Simulation summary

At the DD-RSH-CAM level, orthorhombic silicon disulfide (-1.5% strain along the [100] axis, no transverse cell relaxation) shows a theoretical Eg (direct) of 5.510 eV.

At the HSE level, triclinic CdInAlSe3Te (P1) (uniaxial strain ε = +3.6% along [100]) shows a theoretical Eg (direct) of 2.136 eV.

According to HSE, orthorhombic Be2CdSe2Te (Cmc21) has a theoretical Eg (direct) of 2.703 eV.

According to GW (G₀W₀@PBEsol), trigonal MgZn5Te6 (P3m1) has a theoretical Eg (direct) of 2.204 eV.

According to r²SCAN, tetragonal ordered CaS0.5Se0.5 (P4/mmm) (biaxially strained by +0.75% in the (001) plane) has a theoretical Eg (direct) of 2.676 eV.

According to r2SCAN+D3(BJ)-ATM, orthorhombic ordered Hg0.25Zn0.75Se0.25Te0.75 (Pmm2) (under +3.38% shear between [100] and [010]) has a theoretical Eg (direct) of 0.847 eV.

According to HSE06+D3, HOF (P212121) (at 3 GPa) has a theoretical Eg (direct) of 6.439 eV.

At the mBEEF level, monoclinic KLaTi2O6 (C2/m) (uniaxial strain ε = +1% along [010]) shows a theoretical Eg (direct) of 4.018 eV.

According to HSE, Zn6ZrO8 (Fm-3m) has a theoretical Eg (direct) of 2.973 eV.

At the DD-r2SCANH level, rhombohedral FrRb2Ag3As2 (R-3m) shows a theoretical Eg (direct) of 2.288 eV.

At the PBE0 level, hexagonal ordered W0.75Mo0.25Se2 (P-6m2) (biaxially strained by +1.2% in the (0001) plane) shows a theoretical Eg (direct) of 2.311 eV.

According to WC, tetragonal In2AlP2As (I-4m2) has a theoretical Eg (direct) of 0.763 eV.

At the optB88-vdW level, trigonal HgAlTeI (P3m1) shows a theoretical Eg (direct) of 1.829 eV.

At the HISS level, monoclinic PbZn2SeTe2 (Cm) (in the PbCd2SeTe2 lattice) shows a theoretical Eg (direct) of 2.154 eV.

Experiment gives Se (P3121) a smallest direct gap of 1.95 eV (at an unstated temperature). At the r2SCAN-L level, trigonal selenium shows a theoretical Eg (direct) of 1.198 eV.

In the lab, YVO4 (I41/amd) shows a band gap of 3.7 eV (phosphor host, Eu activated). According to DD-r2SCANH, tetragonal YVO4 (yttrium orthovanadate) (I41/amd) has a theoretical Eg (direct) of 5.564 eV.

According to DD-r2SCANH, orthorhombic Al3P2As (Imm2) (pressurized to 2 GPa) has a theoretical Eg (direct) of 2.458 eV.

According to DD-r2SCANH, Te2SeSO8 (Cm) (+3% biaxial strain in the (010) plane, other dimensions held) has a theoretical Eg (direct) of 5.397 eV.

According to HSE, orthorhombic YIn2GaN4 (Pmm2) has a theoretical Eg (direct) of 1.781 eV.

Experiment gives unstrained ZnS (β, zincblende, F-43m) a band gap of 3.84 eV. At the evGW0@r2SCAN level, cubic zinc sulfide (biaxially strained by -2% in the (110) plane) shows a theoretical Eg (direct) of 3.759 eV.

In the lab, Hg2GeTe4 (I-4) shows a band gap of 0.4 eV (polycrystal, Goldsmid-Sharp estimate from the measured Seebeck maximum). According to HSEsol, tetragonal Hg2GeTe4 (I-4) has a theoretical Eg (direct) of 0.794 eV.

At the N12 level, orthorhombic In3GaAl2Sb6 (Pmm2) shows a theoretical Eg (direct) of 0.148 eV.

In experiments on Cs2O (R-3m), the smallest direct gap is 2.2 eV (powder, 4.2 K, optical absorption). According to mBJ, cubic Cs2O (cesium oxide) (Fm-3m) has a theoretical Eg (direct) of 3.108 eV.

At the HSE level, tetragonal SnGeSi4 (I-4m2) ((001)-plane biaxial strain: -2.25%, cell clamped out of plane) shows a theoretical Eg (direct) of 0.854 eV.